{"formula": "As1 Sc3 Te3", "sg": "No. 11", "xc": "r2SCAN", "r2SCAN BTE mean free path Λ50 at 50% thermal conductivity accumulation at 300 K [nm]": 41.1, "relative weight of four-phonon processes in the scattering of heat-conducting phonons at 300 K (r2SCAN Boltzmann transport) [%]": 4.9}
{"formula": "bismuth antimonide (0001)", "sg": "No. 160", "xc": "r2SCAN+D4", "remark": "may be polar", "E_surf [J m-2]": 0.34}
{"formula": "Hf2 O5 Se2 Tb2", "sg": "No. 139", "xc": "r2SCAN", "phononic thermal conductivity κph parallel to the crystallographic a axis at 300 K from the BTE at the r2SCAN level [W/m·K]": 6.70, "lattice contribution to the thermal conductivity along b at 300 K (Boltzmann transport, r2SCAN meta-GGA) [W/m·K]": 6.70, "c-axis phonon thermal conductivity κph at T = 300 K (Boltzmann transport equation, r²SCAN meta-GGA) [W/m·K]": 2.73, "r2SCAN BTE mean free path Λ50 at 50% thermal conductivity accumulation at 300 K [nm]": 33.6, "lattice contribution to the thermal conductivity at 300 K (directional average, single isotope per element, r2SCAN + BTE) [W/m·K]": 5.41, "relative weight of four-phonon processes in the scattering of heat-conducting phonons at 300 K (r2SCAN Boltzmann transport) [%]": 8.2}
{"formula": "CaPdGe2", "sg": "Cmcm", "case": "(100) surface", "xc": "r2SCAN", "E_surf [J m-2]": 0.92}
{"formula": "C1 Nb1 V2", "sg": "No. 12", "xc": "r2SCAN", "heat of formation [eV per atom]": -0.39}
{"formula": "Al1 C1 O1 Sc1", "sg": "No. 166", "case": "temperature: 300, bands: hse06, carriers: electrons, doping: 19", "xc": "phonons at Γ and the response to a field (r2SCAN)", "static dielectric constant used in AMSET": 21.8, "effective energy of the polar optical phonons [meV]": 71}
{"formula": "Ti2SnO6", "sg": "P-31m", "case": "(21-31) surface", "xc": "r2SCAN+rVV10", "E_surf [J m-2]": 1.38}
{"formula": "monoclinic aluminium niobate (001)", "sg": "No. 12", "xc": "r2SCAN", "ionisation energy [eV]": 7.15}
{"formula": "ErThCo", "sg": "P21/m", "xc": "isotropic Eliashberg theory in r2SCAN", "isotropic Eliashberg Tc (r2SCAN) [K]": 0.3}
{"formula": "CdZn4Te5", "sg": "I-4", "case": "temperature: 300, mass of: Cd, mass: 65.4", "xc": "Boltzmann equation in the hybrid HSE06, with Cd's mass set to 65.4", "relative coherence contribution to the lattice thermal conductivity at 300 K (BTE, HSE06, mass of one element modified) [%]": 1.11, "HSE06-BTE ratio of four-phonon to total scattering for heat-conducting modes at T = 300 K, with the mass of one atomic species altered [%]": 17.6, "50% heat accumulation mean free path Λ50 at 300 K from the Boltzmann transport equation (HSE06, mass substitution on one element) [nm]": 365.8, "κ_lat(300 K) along the a axis from the BTE with HSE06 force constants and mass substitution on one element [W/m·K]": 12.85, "κL along b at 300 K (BTE, HSE06, one element's mass modified) [W/m·K]": 12.85, "lattice thermal conductivity along the c axis at 300 K (BTE, HSE06) with the atomic mass of one element altered [W/m·K]": 12.73}
{"formula": "In1 Sb1 Se1", "sg": "No. 62", "xc": "rev-vdW-DF2", "theoretical density [g/cm^3]": 5.76, "formation energy with respect to competing phases [meV/atom]": 26}
{"formula": "Ag2BeSnSe4", "sg": "I-4", "xc": "r2SCAN's bands and phonons, by Fröhlich's formula", "Fröhlich α (electron or hole, whichever is larger) with r2SCAN phonons": 0.6}
{"formula": "Hf5B6", "sg": "Cmmm", "xc": "Meep, on r2SCAN", "wire-grid extinction ratio (ER) at λ = 365 nm [dB]": 29.6, "wire-grid transmittance T at λ = 365 nm [%]": 65}
{"formula": "Ag2MoO4", "sg": "Fd-3m", "case": "(110) surface", "xc": "r2SCAN+rVV10", "ionisation energy [eV]": 6.24}
{"formula": "Cd1 O3 Zn2", "sg": "No. 44", "xc": "r2SCAN", "phononic thermal conductivity κph parallel to the crystallographic a axis at 300 K from the BTE at the r2SCAN level [W/m·K]": 19.37, "lattice contribution to the thermal conductivity along b at 300 K (Boltzmann transport, r2SCAN meta-GGA) [W/m·K]": 12.93, "c-axis phonon thermal conductivity κph at T = 300 K (Boltzmann transport equation, r²SCAN meta-GGA) [W/m·K]": 13.64, "r2SCAN BTE mean free path Λ50 at 50% thermal conductivity accumulation at 300 K [nm]": 59.1, "lattice contribution to the thermal conductivity at 300 K (directional average, single isotope per element, r2SCAN + BTE) [W/m·K]": 16.11, "relative weight of four-phonon processes in the scattering of heat-conducting phonons at 300 K (r2SCAN Boltzmann transport) [%]": 12.8}
{"formula": "O4 Y2 Zn1", "sg": "No. 227", "xc": "r2SCANh, of the electrons alone, at long wavelengths", "n_max − n_min": 0.000, "n": 1.923}
{"formula": "B1 Ca1 O4 Sc1", "sg": "No. 62", "xc": "r2SCAN", "phonon thermal conductivity κph in the direction where it is highest, from the Boltzmann equation with r2SCAN at 300 K [W/m·K]": 4.24}
{"formula": "Mn1 Sn4", "sg": "No. 139", "xc": "r2SCAN+rVV10", "CIE 1976 lightness (L*)": 84, "smallest eigenvalue of the plasma frequency tensor [eV]": 6.23, "plasmonic figure of merit −ε′/ε″ at 1550 nm": 1.21}
{"formula": "In2 S3 Te1 Zn1", "sg": "No. 10", "xc": "phonons at Γ and the response to a field (r2SCAN+rVV10)", "static dielectric constant used in AMSET": 10.9, "effective energy of the polar optical phonons [meV]": 31}
{"formula": "Au1 La1 O3", "sg": "No. 57", "xc": "a photodiode's simulation (drift-diffusion, with HSE06's gap and AMSET on r2SCAN's bands)", "bandwidth (BW) as a photodiode [GHz]": 0.59, "η × f_3dB [GHz]": 0.59, "saturation photocurrent density [A/cm²]": 79.0, "quantum efficiency under 266 nm illumination [%]": 100}
{"formula": "Sc2TeS2", "sg": "P-3m1", "xc": "r2SCAN+rVV10", "phononic thermal conductivity κph parallel to the crystallographic a axis at 300 K from the BTE at the r2SCAN level [W/m·K]": 8.12, "lattice contribution to the thermal conductivity along b at 300 K (Boltzmann transport, r2SCAN meta-GGA) [W/m·K]": 8.12, "c-axis phonon thermal conductivity κph at T = 300 K (Boltzmann transport equation, r²SCAN meta-GGA) [W/m·K]": 1.76, "r2SCAN BTE mean free path Λ50 at 50% thermal conductivity accumulation at 300 K [nm]": 29.0, "lattice contribution to the thermal conductivity at 300 K (directional average, single isotope per element, r2SCAN + BTE) [W/m·K]": 6.09, "relative weight of four-phonon processes in the scattering of heat-conducting phonons at 300 K (r2SCAN Boltzmann transport) [%]": 10.0}
{"formula": "Cd3 Mg1 Te4", "sg": "No. 121", "case": "temperature: 300", "xc": "Boltzmann equation in PET-MAD, on a structure that the potential relaxed and DFT didn't", "relative coherence contribution to the lattice thermal conductivity at 300 K (BTE, machine-learned potential) [%]": 1.87, "4-phonon scattering normalised by total scattering for heat-transporting modes at 300 K (phonon Boltzmann equation, MLFF) [%]": 25.4, "thermal-conductivity-weighted median phonon mean free path at 300 K from the BTE with a machine-learning interatomic potential [nm]": 180.8, "a-axis lattice thermal conductivity at 300 K (BTE, machine-learned potential) [W/m·K]": 4.61, "lattice contribution to the thermal conductivity along b at 300 K (Boltzmann transport, ML interatomic potential) [W/m·K]": 4.61, "lattice contribution to the c-axis thermal conductivity at 300 K from Boltzmann transport theory with a machine learning potential (MLP) [W/m·K]": 4.41}
{"formula": "F2 K1 Nb4 O4", "sg": "No. 123", "xc": "r2SCAN", "atomic volume [Å3/atom]": 13.5}
{"formula": "Ag3 Ta1 Te4 (100)", "sg": "No. 215", "xc": "r2SCAN+rVV10", "remark": "may be polar", "E_surf [J m-2]": 0.49}
{"formula": "Sc6S5", "sg": "C2/m", "xc": "r2SCAN with the coupling to phonons", "γ (r2SCAN, with SOC correction if any) [mJ/(mol K²)]": 16.70}
{"formula": "Ca1 In1 P1", "sg": "No. 129", "xc": "G0W0@r2SCAN", "G0W0 electron lifetime at 2 eV [fs]": 7.1, "single-shot GW inelastic MFP of excited electrons at 2 eV [nm]": 7.1, "single-shot GW inelastic MFP of excited electrons at 5 eV [nm]": 1.9, "quasihole lifetime at 2 eV from one-shot GW [fs]": 1.8, "hot-hole inelastic mean free path λh at 2 eV from one-shot GW [nm]": 0.9}
{"formula": "digallium tritelluride", "sg": "No. 9", "xc": "G0W0 with the Wannier-Mott model (from r2SCAN)", "remark": "estimated for the indirect exciton, with the direct one at 1.78 eV, and with the binding by the Wannier-Mott model", "calculated optical bandgap at the G0W0/BSE level [eV]": 1.58, "experiment": "Ga2Te3 (F-43m): band gap 1.08 eV (optical absorption edge)"}
{"formula": "La2 O5 Sn1 (013)", "sg": "No. 62", "xc": "r2SCAN", "E_surf [J m-2]": 0.76}
{"formula": "Ca1 Ge1 N1", "sg": "No. 164", "case": "temperature: 300, grain: 20", "xc": "Boltzmann equation in r2SCAN", "remark": "without scattering by electrons; metallic, and in good metals electrons carry most of the heat; the lattice part leaves out scattering by electrons, so may be too high", "orientation-averaged phonon thermal conductivity at 300 K from r²SCAN Boltzmann transport calculations [W/m·K]": 15.65, "lowest principal lattice thermal conductivity at 300 K from the phonon Boltzmann equation with r2SCAN force constants [W/m·K]": 13.53, "ratio of κL in the most conductive direction to that in the least conductive at 300 K (Boltzmann transport, r²SCAN)": 1.47, "r2SCAN orientationally averaged lattice thermal conductivity κ_lat for 20 nm grains at 300 K [W/m·K]": 5.23}
{"formula": "α-titanium", "sg": "No. 194", "xc": "anisotropic Eliashberg theory in r2SCAN", "Tc (anisotropic Eliashberg, r2SCAN, any SOC correction included) [K]": 2.4}
{"formula": "La6HfO12", "sg": "R-3", "case": "(21-31) surface", "xc": "r2SCAN", "E_surf [J m-2]": 0.62}
{"formula": "Al5 S21 Y9", "sg": "No. 146", "xc": "r2SCAN", "theoretical density [g/cm^3]": 3.63, "formation energy with respect to competing phases [meV/atom]": 7, "atomization energy per atom [eV per atom]": 5.34}